DFT results

Pb$_{2}$MgF$_{6}$ (I4/mmm, no. 139) / DFT-HSE06 / theoretical least direct gap: 6.23 eV
Cu$_{2}$(CO$_{3}$)Br$_{2}$ (C2, no. 5) / a study of an altermagnet's splitting in HSE06 (with r²SCAN+rVV10's k-mesh correction) (remark: from a coarse k-mesh) / mean altermagnetic splitting in HSE06: 0.097 eV
HfTi$_{3}$Mo$_{2}$ (Imm2, no. 44) / DFT-PBE / density: 8.04 g/cm³ / cohesive energy: 5.82 eV/atom / states at Fermi level: 1.59 per eV per atom
Ti2Fe2Co5Al5 (R-3m) / DFT-r2SCAN / volume: 11.7 Å³/atom
Sc$_{2}$Ni$_{2}$Hg (Cmmm, no. 65) / DFT-r2SCAN / net magnetic moment: 0.00 μB/atom
Li$_{2}$NiH$_{7}$ (Fm$\bar{3}$m, no. 225) / DFT-r2SCAN / formation energy: -0.02 eV/atom
HfCo5 (P6/mmm) / DFT-PBE / density: 10.19 g/cm³ / energy above competing phases: 80 meV/atom / cohesive energy: 5.37 eV/atom / states at Fermi level: 1.39 per eV per atom
CsCl-type NiIn / DFT-r2SCAN / formation energy: -0.12 eV/atom; vs expt.: NiIn (P6/mmm): formation enthalpy -47.3 kJ/mol, or -0.245 eV per atom (at 298 K)
K$_{2}$AgAsSe$_{4}$ (I$\bar{4}$2m, no. 121) / r²SCAN+rVV10 / net magnetic moment: 0.00 μB/atom
(NO$_{2}$)VF$_{6}$ (Cmmm, no. 65) / r²SCAN+rVV10 / density: 2.93 g/cm³ / energy above competing phases: -64 meV/atom / cohesive energy: 4.12 eV/atom
HfZrS$_{4}$ (P2/m, no. 10) / r²SCAN+rVV10 / formation energy: -1.80 eV/atom
KBO$_{2}$ (R32, no. 155) / DFT-HSE06 / volume: 16.1 Å³/atom; vs expt.: KBO2 (R-3c): volume 14.37 Å³/atom (diffraction)
YCI (C2/m, no. 12) / DFT-PBEsol / formation energy: -0.91 eV/atom
Tl$_{2}$Hg$_{3}$Te$_{4}$ (C2/c, no. 15) / DFT-r2SCAN / density: 8.24 g/cm³ / energy above competing phases: -5 meV/atom / cohesive energy: 1.89 eV/atom
Pd$_{13}$Ga$_{5}$ (C2/m, no. 12) / DFT-PBE / formation energy: -0.54 eV/atom
Cs2AgAsSe4 (Fddd) / r²SCAN+rVV10 / formation energy: -0.72 eV/atom
Ti2Ge3O10 (P-421m) / DFT-r2SCAN / theoretical band gap: 2.22 eV
BaLa$_{2}$SBr$_{4}$ (I4/mcm, no. 140) / HSE06+D3 / volume: 27.6 Å³/atom
Hf$_{2}$CoCu (Fm$\bar{3}$m, no. 225) / DFT-PBE / bulk modulus: 142 GPa
BaCd2P2 (Pnma) / DFT-r2SCAN / density: 5.56 g/cm³ / energy above competing phases: 27 meV/atom / cohesive energy: 2.92 eV/atom
CoO$_{2}$ (C2/m, no. 12) / DFT-r2SCAN / largest atomic moment: 0.87 μB / magnetisation: 0.00 T / lead of parallel spins over the best other order: -31.4 meV per magnetic atom
Gd$_{2}$Co$_{17}$ (R$\bar{3}$m, no. 166) / DFT-r2SCAN / density: 9.10 g/cm³ / energy above competing phases: -25 meV/atom / cohesive energy: 4.71 eV/atom / states at Fermi level: 0.86 per eV per atom; vs expt.: density 8.87 g/cm³ (Th2Zn17 type, single crystal)
K$_{2}$Sn$_{2}$O$_{3}$ (I2$_{1}$3, no. 199) / DD-r²SCANH with spin-orbit coupling / excess of the least direct gap over the band gap by DD-r2SCANH: 0.02 eV
Mn2BeB2 (I41/amd) / DFT-r2SCAN / net magnetic moment: 0.00 μB/atom